[r2SCAN+D3(BJ)] Sb2Si3S9 in P63/m, +1% biaxial strain in the (0001) plane: mean electron mass = 0.82 electron masses
[GGA-PBEsol] brookite TiO2 in Pbca, +1.5% uniaxial strain along [100], other dimensions held: mean electron mass = 1.49 electron masses [experimental value: unstrained TiO2 (anatase, I41/amd): electron mass 1 m_e (single crystal)]
[r2SCAN+rVV10] tetragonal In2GeF4 in I4/mmm, tetragonal: mean electron mass = 0.24 electron masses
[r²SCAN] cubic NaBaHfNbO6 in F-43m, cubic: mean electron mass = 0.53 electron masses
[HSE] Pb2Cd4Se3Te3 in Cm: mean electron mass = 0.35 electron masses
[rev-vdW-DF2] bismuthinite (bismuth sulphide) in Pnma, orthorhombic: mean electron mass = 0.50 electron masses [experimental value: electron mass 0.76 m_e (polycrystal, 3.4e+19 carriers per cm³, 295 K)]
[r²SCAN] rhombohedral ScInB2O6 in R-3, rhombohedral: mean electron mass = 0.68 electron masses
[vdW-DF-cx] orthorhombic TlNa2Bi in Pmmn, orthorhombic (remark: doubtful: the gap is so narrow that the bands may be inverted): mean electron mass = 0.10 electron masses
[PBEsol+U] ZnGa2S2TeSe in P1: mean electron mass = 0.17 electron masses
[DFT-LDA] triclinic C38H40Cl6N6O2S2 in P-1, triclinic, pressurized to 2 GPa (remark: doubtful): mean electron mass = 1.39 electron masses
[DFT-LDA] trigonal Bi2GeN2O2 in P-3m1, trigonal: mean electron mass = 0.41 electron masses
[GAM] tetragonal CuPS3 in P4_2/mnm, tetragonal, pressurized to 3 GPa (remark: doubtful: the result may have an error that comes from the set-up or the analysis): mean electron mass = 6.06 electron masses